HSE06+D3(BJ) run on Ta2Mg2IBr7 (Cm, #8), cell parameters taken from Mg2V2IBr7 (remark: doubtful) finished: calculated electronic band gap = 0.42 eV
DFT (LDA) run on AlHf4C2Te (P-6m2, #187) finished: calculated electronic band gap = 0.00 eV
DFT (LDA) run on InLiNa2Br2Cl4 (P1, #1), uniaxial [100] strain of +1.6% finished: calculated electronic band gap = 3.21 eV
SCAN+rVV10 run on Ta6CN5 (P-31m, #162) finished: calculated electronic band gap = 0.00 eV
evGW@r2SCAN run on BiPTe2Br2 (Pm, #6) finished: calculated electronic band gap = 1.12 eV
LAK run on rutile HfO2 finished: calculated electronic band gap = 4.61 eV [observed: HfO2 (monoclinic, P21/c): band gap = 5.8 eV]
LC-ωPBE run on GeO2 (I4_1/amd, #141) finished: calculated electronic band gap = 10.12 eV [observed: GeO2 (rutile, P42/mnm): band gap = 4.68 eV]
DFT-HSE06 run on Mn2CoGa intermetallic (F-43m, #216), +3.6% biaxial (001) strain at constant perpendicular cell length finished: calculated electronic band gap = 0.00 eV [observed: unstrained Mn2CoGa (F-43m): band gap = 0 eV (metallic, no gap)]
DFT-HSE06 run on silver zinc indium selenide (AgZn3InSe5) (P1, #1), cell parameters taken from AgZn3InS5 (remark: doubtful: a control may not isolate what it is meant to, or may not be quite as described) finished: calculated electronic band gap = 2.22 eV
DFT (LDA) run on Tl2SCl6 (Immm, #71), cell parameters taken from K2SCl6 finished: calculated electronic band gap = 1.94 eV
DFT-PBEsol run on K2RbTlI4 (P2/m) finished: calculated electronic band gap = 3.35 eV
DFT-HSE06 run on Pd6Ge2Si (P-62m), on the lattice of Ni6Ge2Si finished: calculated electronic band gap = 0.00 eV